Computed values

crystal, symmetry, system, method, remark, result, observed
BaFGaSi, P4/nmm, in the BaAlSiF lattice, DFT-LDA, doubtful, electronic DOS in a window of about ±0.2 eV centered on the Fermi energy 0.131 states/eV per atom, -
GaIn₄P₂Sb₃, C2, -, N12, doubtful: it includes the strain energy of another functional's geometry, ΔEf 0.12 eV per atom, -
AlCo₃Ru₃, R3m, -, PET-OMat-S (machine-learned potential), not the ground state, lowest ω_opt(Γ) (< 0 if imaginary) 59.85 1/cm, -
CuIrMnZn, F-43m, -, DFT-LDA, not the ground state, magnetization M 0.89 μB/atom, -
TiS, I41md, -, GGA-PBEsol, -, c44 108.4 GPa; VRH Poisson's ratio 0.214; longitudinal sound speed in the polycrystalline material 8.188 km s⁻¹; shear sound speed (polycrystalline) 4.941 km s⁻¹; Debye temperature from elastic constants 669.8 K, -
Cd₃Hg₂S₃Te₂, I-4m2, -, Stillinger-Weber (force field), -, c44 29.12 GPa; VRH Poisson's ratio 0.303; longitudinal sound speed in the polycrystalline material 3.600 km s⁻¹; shear sound speed (polycrystalline) 1.915 km s⁻¹; Debye temperature from elastic constants 209.3 K, -
C₁₀H₄F₂O₂S, Pnma, -, HSE06+D3, -, average volume per atom 11.4 Å³ per atom, "volume 11.22 Å³/atom (120 K, diffraction)"
Ta3Rh5, Cmmm, -1.2% biaxial strain in the (010) plane, GGA-PBEsol, -, average volume per atom 14.9 Å³ per atom, -
As₂PbPd₇, I4/mmm, -, r²SCAN, doubtful, electronic DOS in a window of about ±0.2 eV centered on the Fermi energy 0.431 states/eV per atom, -
C₈H₆Cl₄, P-1, -, r²SCAN+D4, -, ΔEf -0.19 eV per atom, -
Mo₅Ta₂W, I4/mmm, -, PET-MAD-S 1.6 (machine-learned potential), -, B0 188 GPa, -
C₄H₈N₁₀O₈, P-1, under biaxial strain of -1.5% in the (001) plane, HSE06+D3(BJ), doubtful, conduction-band effective mass 3.80 m_0, -
MoSe₈Ti₃, P-3m1, -, rev-vdW-DF2, -, ΔEf -0.97 eV per atom, -
Sn3Ge2SiN8, R3m, +1% uniaxial strain along [1-100], DFT-LDA, -, computed minimum direct energy gap 0.648 eV, -
MoNi₂Ru₃, Amm2, -, HSE, -, computed E_gap 0.00 eV, -
Hg₅S₂SeTe₂, C2/m, in the Sn₅S₂SeTe₂ lattice, r²SCAN, -, average nearest-neighbour interatomic distance 2.718 Å; average nearest-neighbor distance at the 6-coordinate Hg site 3.053 Å, -
Cu₃NiZr₁₂, I4/mmm, -, DFT-LDA, -, electronic DOS in a window of about ±0.4 eV centered on the Fermi energy 0.954 states/eV per atom, -
wolframite InO₄Ta, P2/c, -, HSE06@PBE, -, computed E_gap 5.44 eV, -
Ru3NiGa4, R-3m, -, r²SCAN, -, average volume per atom 13.2 Å³ per atom, -
Cs₃Sb₃Sn, Cm, -, MACE-MPA-0 (machine-learned potential), -, Voigt–Reuss–Hill shear modulus 7.14 GPa; Hill Young's modulus EH 18.33 GPa; VRH Poisson's ratio 0.284; longitudinal sound speed in the polycrystalline material 2.278 km s⁻¹; shear sound speed (polycrystalline) 1.250 km s⁻¹; Debye temperature from elastic constants 115.9 K, -
Al₃Ga₃In₂Sb₈, P3m1, -, r²SCANh, -, computed E_gap 0.76 eV, -
CdF₆Ir, R-3, in the HgIrF₆ lattice, GGA-PBEsol, -, electronic DOS in a window of about ±0.2 eV centered on the Fermi energy 0.869 states/eV per atom; spin polarization near the Fermi level -97.91 %; Voigt–Reuss–Hill shear modulus 13.46 GPa; Hill Young's modulus EH 33.43 GPa; c11 31.57 GPa; c12 6.73 GPa, -
S₃Se₅W₄, Pm, under biaxial strain of +0.8% in the (001) plane, r²SCAN+D3(BJ), -, direction-averaged hole mass mh (harmonic mean) 0.713 m_0; E_strained − E_unstrained 1.957 meV atom⁻¹; average of the two in-plane principal stresses (tension taken as positive) 2.065 GPa, -
BCZr₂, Cmcm, -, PET-OMat-S (machine-learned potential), -, average volume per atom 13.5 Å³ per atom, -
D022 Al₃V, -, shear strain of +1.2% between the [100] and [001] directions, WC, -, power reflection coefficient at 589 nm 55.10 %; real part of the complex refractive index at 589 nm 5.194; k at 589 nm 2.812; real part of the complex refractive index at 193 nm 0.857; k at 193 nm 3.138, -
SrNiCuSi, P63mc, +1.6% uniaxial strain along [11-20], r²SCAN, -, average volume per atom 19.1 Å³ per atom, -
AlB₂P₄Sb, P3m1, in the GaAlB₂P₄ lattice, HSE, -, computed E_gap 0.00 eV, -
Ti8SiC3, R-3m, +2.4% biaxial strain in the (10-10) plane, r²SCAN, -, average volume per atom 15.4 Å³ per atom, -
Fe₃Pt₂, P-3m1, in the Fe₃Ni₂ lattice, DFT-LDA, -, computed E_gap 0.00 eV, -
TaNbPd, P4/nmm, -3% biaxial strain in the (001) plane, SCAN+rVV10, -, electronic DOS in a window of about ±0.2 eV centered on the Fermi energy 0.682 states/eV per atom, -
Bi2AlS4Cl, C2/m, -, GGA-PBEsol, -, average volume per atom 22.2 Å³ per atom, -
As₂SSe₂, R-3m, at p = 4 GPa, PBEsol+D3(BJ), -, average volume per atom 19.8 Å³ per atom, -